tetragonal SrHfO3 (space group I4/mcm) by HSE06 -> calculated E_g (direct) 5.785 eV; vs measured: SrHfO3 (Pnma): band gap = 6.1 eV (film, spectroscopic ellipsometry)